DFT results

Crystal  Space group  System  Method  Remark  Result  lab value
In2AlGaN3As  P3m1  2 + 2 superlattice  DFT (PBEsol)  -  atomic volume 16 Å³ per atom  -
AlGaTe₃  Pmm2  superlattice period 2 + 2  hybrid DFT (HSE06)  -  average bond length from Ga to its 4 closest atoms 2.646 Å  -
Hf₂ZrTiN₂  P2/m  superlattice period 2 + 2  hybrid DFT (HSE06)  -  atomic volume 15 Å³ per atom  -
Ca₂MoWO₈  P2/c  superlattice period 2 + 2  DFT (PBEsol)  -  atomic volume 13 Å³ per atom  -
LaYPt4Ga4  P4mm  1 + 1 superlattice  v2-sregTM  -  density of electronic states g(E) within roughly 0.4 eV on either side of the Fermi level 0.576 states/eV per atom  -
HfZrN2  P63/mmc  -  DFT (PBEsol)  -  density of electronic states g(E) within roughly 0.4 eV on either side of the Fermi level 0.147 states/eV per atom  -
Na2SrSeS  P3m1  1 + 1 superlattice  SOGGA  -  hole effective mass (harmonic mean over directions) 0.805 m_e  -
AgInS₂  R3̄m  -  DFT (r2SCAN)  -  GH 20.21 GPa; polycrystalline Young's modulus (Hill) 55.71 GPa; elastic modulus C11 129.6 GPa; elastic modulus C12 56.19 GPa; elastic modulus C13 53.54 GPa; elastic modulus C33 105.6 GPa  -
CuAgAl₂O₄  R3̄m  superlattice period 1 + 1  MACE-MPA-0 (machine-learned potential)  -  E_form -2.1 eV per atom  -
AlGaN₂  R3m  superlattice period 1 + 1  DFT-LDA  -  θD from the mean sound velocity 741.1 K  -
Hf2Zr3Rh  R-3m  -  DFT (r2SCAN)  -  E_form -0.2 eV per atom  -
MoWO₆  P3  superlattice period 1 + 1  DFT (r2SCAN)  -  E_form -2.1 eV per atom  -
Ta₂CSeTe  -  2D slab  DFT-LDA  doubtful  electron work function 5.3 eV  -
Ag2AlGaO4  P-3m1  3 + 3 superlattice  DFT (PBEsol)  -  average high-frequency dielectric constant 6.180; mean long-wavelength refractive index 2.486  -
TiS₂  I4̄2d  -  DFT (r2SCAN)  -  atomic volume 26 Å³ per atom  TiS2 (C2/m): volume 39.12 Å³/atom (diffraction)
cubic Nb₃Sn  -  -  WC  doubtful: the average over energy may be far from the value at the Fermi level itself, and can even change the other way  density of electronic states g(E) within roughly 0.4 eV on either side of the Fermi level 1.195 states/eV per atom  -
Cd₃MgSe₄  R3m  -  PET-MAD-S 1.6 (machine-learned potential)  -  E_form -0.9 eV per atom  -
Co₂PtNi₃  P3m1  -  DFT (PBEsol)  -  density of electronic states g(E) within roughly 0.4 eV on either side of the Fermi level 1.282 states/eV per atom; spin polarisation in the vicinity of the Fermi level -65.92 %; maximum atom-resolved spin moment 1.773 Bohr magnetons  -
TiMoCu  P4/nmm  -  DFT (PBEsol)  -  E_form -0.2 eV per atom  -
TiRh4Cd2Al  P4/mmm  -  AM05  -  calculated bandgap energy 0.0 eV  -
NbWS₄  R3̄m  superlattice period 2 + 2  rev-vdW-DF2  -  E_form -0.9 eV per atom  -
SnMgSeTe  P63mc  -  hybrid DFT (HSE06)  -  a-axis lattice constant 4.239 Å; c 16.29 Å; ρ 4.579 g cm⁻³; mean nearest-neighbor separation 2.754 Å; average bond length from Sn to its 3 closest atoms 2.960 Å  -
Ga₂BiSb  P4̄m2  superlattice period 1 + 1  DFT (r2SCAN)  -  atomic volume 30 Å³ per atom  -
Bi4Te2S  R-3m  -  DFT-LDA  doubtful: it includes the strain energy of another functional's geometry  E_form -0.2 eV per atom  -